Simulation summary

Compound  Space group  experiment  Method  V/N [A^3/atom]
dimagnesium silicide  Fm-3m, #225  volume = 21.34 Å³/atom (diffraction)  r2SCAN  21.1